First-principles data

compound	space group	case	experiment	theory	remark	computed band gap [eV]
hexagonal InTe	P63/mmc	-1.2% biaxial strain in the (0001) plane	InTe (P63/mmc): band gap = 1.8 eV (film, 2 layers, scanning tunnelling spectroscopy)	HSE06@PBE	-	0.77
rhombohedral ScLa2AlO6	R3	-	-	HSE03	-	5.19
tetragonal HfTiVN3	I4mm	+2.4% biaxial strain in the (001) plane, other dimensions held	-	rev-vdW-DF2	-	0.00
InGaN2	P3m1	on the lattice of InAlN2	In0.5Ga0.5N (alloy, wurtzite, P63mc): band gap = 1.75 eV (film, 295 K, optical absorption)	PBE0	-	2.28
CuAu-ordered InGaP2	P-4m2	-	InGaP2 (phase not stated): band gap = 1.8 eV	HSE06	-	1.70
rhombohedral MgZn5O6	R3	-	-	HSE06@PBE	-	2.87
monoclinic CuSbBr4	P2/m	-	-	HSE06	-	1.29
trigonal TiS2	P-3m1	-1.2% uniaxial strain along [1-100]	unstrained TiS2 (1T, P-3m1): band gap = 0.17 eV	GFN1-xTB (tight binding)	doubtful: it relaxed to a cell whose proportions differ from the given one's by over 8%	0.00
Ga4As3Bi	Pmm2	+1.5% biaxial strain in the (001) plane	-	PBE+D3(BJ)	-	0.00
rhombohedral Pt3NiTe4	R3m	-3.6% uniaxial strain along [11-20]	-	PBE	-	0.00
Mn3Fe5	Im-3m	-	-	PBE	-	0.00
cubic LaAlO3	-	-	LaAlO3 (R-3c): band gap = 5.6 eV (single crystal, optical measurement)	GW (G0W0@PBE)	-	4.77